DFT results

Measurements on GaN (F-43m) find a band gap of 3.3 eV (zincblende, low temperature). With LAK, we obtain for zinc-blende GaN (space group F-43m, #216) a calculated band gap Eg of 2.53 eV. Calculations on RuNb3 (space group Fm-3m, #225) (at p = 15 GPa) with HSE06 yield a calculated band gap Eg of 0.00 eV. Calculations on ordered Ge0.625Si0.375 (space group Cm, #8) with GFN1-xTB (tight binding) yield a calculated band gap Eg of 0.32 eV. Experiment gives MoIr (Pmma) a band gap of 0 eV (a metal, no gap). Calculations on MoIr (space group Amm2) with HSE06 yield a calculated band gap Eg of 0.00 eV. Calculations on ordered TaSb0.25As1.75 (space group P1, #1) with SOGGA yield a calculated band gap Eg of 0.00 eV. Measurements on unstrained AlN (adamantine, P63mc) find a band gap of 6.2 eV (300 K). Calculations on wurtzite AlN (space group P63mc) (-2.4% biaxial strain in the (10-10) plane) with LDA yield a calculated band gap Eg of 4.53 eV. Calculations on ZnMg2N2 (space group I4/mmm, #139) (at p = 12 GPa) with HSE06 yield a calculated band gap Eg of 1.07 eV. Calculations on Sc2MgSiO6 (space group I4/m, #87) with PBEsol yield a calculated band gap Eg of 2.75 eV. Calculations on BiP3 (space group R3, #146) with LDA yield a calculated band gap Eg of 0.62 eV. With mBJ, we obtain for PtSrO3 (space group Imma, #74) (+1% equibiaxial strain in (100)) a calculated band gap Eg of 0.76 eV. With HSE06, we obtain for CaCo2SiSb (space group I4mm) (-2.4% biaxial strain in the (001) plane) a calculated band gap Eg of 0.00 eV. Experiment gives MoTe2 (P63/mmc) a band gap of 1.0 eV (2H). Calculations on alpha-MoTe2 with LDA yield a calculated band gap Eg of 0.75 eV. With HSE06, we obtain for epsilon-InAu3 (+1.5% biaxial strain in (001), no Poisson relaxation) a calculated band gap Eg of 0.00 eV. With HSE06, we obtain for AlHg4 (space group Immm, #71) a calculated band gap Eg of 0.00 eV. Experimentally, unstrained BeTe (F-43m) has a band gap of 2.8 eV. With DD-RSH-CAM, we obtain for BeTe (space group F-43m, #216) ([001] axis strained uniaxially by +1%) a calculated band gap Eg of 2.85 eV. Calculations on ordered In0.2Al0.6Ga0.2P0.2As0.8 (space group Cm, #8) with HSE06 yield a calculated band gap Eg of 2.02 eV. With HSE06, we obtain for Ni2V (space group Cmcm, #63) a calculated band gap Eg of 0.00 eV. Calculations on Zr2Hf2O (space group P-3m1, #164) with HSE12s yield a calculated band gap Eg of 0.00 eV. Calculations on ordered Sc0.25In0.25Ga0.5N (space group I-4, #82) with evGW0@r2SCAN yield a calculated band gap Eg of 3.04 eV. With HISS, we obtain for GaLaCa2N (space group P4/mmm, #123) a calculated band gap Eg of 0.00 eV. Calculations on ordered Mg0.5Zn0.5Se (space group R3m, #160) (+3% equibiaxial strain in (0001)) with PBEsol+D3 yield a calculated band gap Eg of 1.22 eV. Calculations on YNaO2 (space group P63/mmc, #194) ([11-20] axis strained uniaxially by -1%) with HSE06 yield a calculated band gap Eg of 5.56 eV. As measured, ZnGaInO4 (R-3m) has a band gap of 3.27 eV (powder, optical gap). Calculations on ZnGaInO4 (space group R3m, #160) with PBEsol0 yield a calculated band gap Eg of 3.62 eV. With mBEEF, we obtain for Ir2MoTi3 (space group Cmmm, #65) a calculated band gap Eg of 0.00 eV. Calculations on PbRhTiLi (space group F-43m, #216) with rev-vdW-DF2 yield a calculated band gap Eg of 1.02 eV. Calculations on BaYZn4 (space group Immm) (on the lattice of CaYZn4) with HSE06 yield a calculated band gap Eg of 0.00 eV. Calculations on CaRh2TlPb (space group I4mm) (at 5 GPa) with HSE12s yield a calculated band gap Eg of 0.00 eV. With HSE06+D3(BJ), we obtain for ScSbSe3 (space group P21/m) (-1% uniaxial strain along [100]) a calculated band gap Eg of 1.00 eV. With HSE06, we obtain for SrO2 (space group Cmcm, #63) (cell parameters taken from CaO2) a calculated band gap Eg of 4.80 eV. With DD-r2SCANH, we obtain for Ca4SeS2Te (space group Pmmm) a calculated band gap Eg of 3.39 eV. Calculations on Pd2PtMg3 (space group P4/mmm, #123) with HISS yield a calculated band gap Eg of 0.00 eV. Calculations on GaZr6Sb (space group Pm-3, #200) (cell parameters taken from Ta6GaSb) with HISS yield a calculated band gap Eg of 0.00 eV.